{"formula": "monoclinic GaIn3Se2Te2", "sg": "Cm", "xc": "HSE06", "computed minimum vertical band gap [eV]": 0.644}
{"formula": "tetragonal CuNiTiZn(110)", "sg": "P4mm", "case": "film thickness 8.6 Å", "xc": "PBE", "surface energy per unit area [J/m^2]": 1.34}
{"formula": "trigonal Cd4Mg2SSe5", "sg": "P3m1", "xc": "r²SCAN+rVV10", "formation energy per atom [eV/atom]": -0.98}
{"formula": "CuNiTe2", "case": "thin film exposing the (10-10) face, ≈7 Å thick, Te → S substitution at the outermost Te sites", "xc": "PBE", "D(E) averaged from about 0.2 eV below to about 0.2 eV above E_F [states/eV per atom]": 0.748}
{"formula": "fcc Cu(110)", "case": "film thickness 5.0 Å", "xc": "PBEsol", "surface energy per unit area [J/m^2]": 1.90, "lab value": "Cu (Fm-3m): mean surface energy 1.65 J/m²"}
{"formula": "Rb2MoAgCl6", "sg": "Fm-3m", "case": "Se substituting for Cl, 1 in 18", "xc": "PBEsol", "computed widest DOS gap near the Fermi level E_F [eV]": 0.618, "computed highest occupied to lowest unoccupied eigenvalue gap [eV]": 0.000}
{"formula": "monoclinic AlMgPt2", "sg": "P2_1", "xc": "WC", "D(E) averaged from about 0.2 eV below to about 0.2 eV above E_F [states/eV per atom]": 0.406}
{"formula": "FeGeNi4O8", "sg": "F-43m", "xc": "PBE", "remark": "not the ground state", "volumetric mass density [g cm⁻³]": 5.671, "average nearest-neighbor distance [Å]": 1.903, "a [Å]": 8.317, "average distance from Fe to its 4 nearest neighbors [Å]": 1.891, "average distance from Ge to its 4 nearest neighbors [Å]": 1.827}
{"formula": "monoclinic O4ScTa", "sg": "Pc", "case": "nitrogen atom occupying an oxygen lattice site (site 1 of 4), dopant: N, 12.5%", "xc": "WC", "total magnetization of the cell [Bohr magnetons]": 1, "max. atomic spin moment m_s [Bohr magnetons]": 0.607}
{"formula": "orthorhombic GeN4Si2", "sg": "Imma", "case": "neutral silicon-on-nitrogen antisite (next to 1 Ge and 3 Si), 28-atom cell, chemical potentials of the pure elements", "xc": "PBEsol", "energy of formation [eV]": 8.33}
{"formula": "monoclinic InN6Sc5", "sg": "C2/m", "xc": "LDA", "reciprocal of the direction-averaged inverse hole effective mass [m_0]": 0.566}
{"formula": "monoclinic HgS6Zn5", "sg": "Pm", "xc": "PBEsol", "volume [Å3/atom]": 20.2}
{"formula": "r-BN", "case": "nanosheet, 1L nanosheet", "xc": "HSE06@PBE", "valence band maximum below the vacuum level [eV]": 6.62}
{"formula": "tetragonal Al5CoMoTi", "sg": "P4/mmm", "xc": "LDA", "D(E) averaged from about 0.4 eV below to about 0.4 eV above E_F [states/eV per atom]": 0.749}
{"formula": "tetragonal Ge5Pb2Si3", "sg": "I-4m2", "case": "phosphorus atom occupying a germanium lattice site (site 1 of 3), dopant: P, 4%", "xc": "PBEsol", "D(E) averaged from about 0.4 eV below to about 0.4 eV above E_F [states/eV per atom]": 0.155}
{"formula": "zinc-blende CdTe(110)", "case": "film thickness 4.7 Å", "xc": "vdW-DF-C09", "valence band maximum below the vacuum level [eV]": 5.30, "lab value": "ionisation energy 5.78 eV ((110) face)"}